First-principles data

According to PET-MAD-S 1.6 (machine-learned potential), NaSrGaF6 (P312) (remark: without LO-TO splitting) has a top optical phonon of 531 cm⁻¹. At the r2SCAN level, YRu2GeP (I4mm) shows a lattice constant a of 4.126 Å, a lattice constant c of 9.730 Å, a density of 7.912 g/cm³, a mean distance to the nearest neighbour of 2.500 Å and a mean distance from P to its 5 nearest neighbours of 2.352 Å. At the BEEF-vdW level, W2Nb2Te5Se3 (Pm) (remark: doubtful: it includes the strain energy of another functional's geometry) shows an energy of formation of -0.36 eV per atom. At the r2SCAN level, CaAuGe (P6_3/mmc) shows a resistivity times mean free path, ρλ (along c) of 9.117 10⁻¹⁶ Ω m². At the HISS level, TiIr (Cmmm) shows a volume of 14.6 Å³ per atom. When TiIr (P4/mmm) is measured, the volume is 15.21 Å³/atom (diffraction). According to r2SCAN, VNi2Sn (Fm-3m) (on the lattice of NbNi2Sn) has a lowest optical phonon at the zone centre (negative if imaginary) of 46.40 cm⁻¹. According to OFR2, YNiB2 (Amm2) (at 2 GPa) has a density of states within about 0.2 eV of the Fermi level of 0.634 states/eV per atom and a mean Fermi velocity of 2.676 10⁵ m/s. At the PET-OMat-S (machine-learned potential) level, KCaI2Br (P1) shows a shear modulus (Hill average) of 4.10 GPa, a Young's modulus (Hill average) of 11.07 GPa, a highest zone-centre vibration of the computed cell of 190.3 cm⁻¹, an energy of mixing from KCaBr3 and KCaI3 in the R-3 structure of 5.887 meV/atom, a Poisson's ratio (Hill average) of 0.351 and a longitudinal speed of sound in a polycrystal of 2.388 km/s. At the HSEsol level, Al5P2As2N (R3m) shows a mean electron mass of 0.21 electron masses. According to LAK, La2CuZnAl6 (P4mm) (remark: doubtful) has a density of states within about 0.2 eV of the Fermi level of 0.238 states/eV per atom. According to rVV10, Sn2ZrSiO6 (R3) has a hole mass (harmonic mean over directions) of 0.526 m_e, a shear modulus (Hill average) of 26.84 GPa, a Young's modulus (Hill average) of 67.31 GPa, an elastic constant C11 of 176.3 GPa and an elastic constant C12 of 68.97 GPa. According to PET-OMat-S (machine-learned potential), VTl2F4 (I4/mmm) (+0.8% (001) biaxial strain) has a volume of 18.4 Å³ per atom. At the r2SCAN level, NaAlSnTe2Se2 (C2) shows a volume of 33.4 Å³ per atom. At the AM05 level, SrCaRu2Ge2 (P4mm) shows an energy of formation of -0.47 eV per atom. At the PET-OMAD-S (machine-learned potential) level, TiCu2Al (Fm-3m) (+1% (110) biaxial strain) shows a lowest optical phonon at the zone centre (negative if imaginary) of 122.7 cm⁻¹. At the SevenNet-0 (machine-learned potential) level, Ba4TeSeH4 (Cmmm) shows a shear modulus (Hill average) of 12.22 GPa, a Young's modulus (Hill average) of 32.78 GPa, a highest zone-centre vibration of the computed cell of 782.9 cm⁻¹, an energy of mixing from Ba2TeH2 and Ba2SeH2 in the I4/mmm structure of 4.076 meV/atom, a Poisson's ratio (Hill average) of 0.342 and a longitudinal speed of sound in a polycrystal of 3.283 km/s.